hexagonal Zn3N2 [P6_3/mmc] was studied in hybrid DFT (HSE06), where its computed minimum vertical band gap equals 0.571 eV. Measurements on Zn3N2 (Ia-3) find an optical gap of 1.25 eV (film, optical transmission).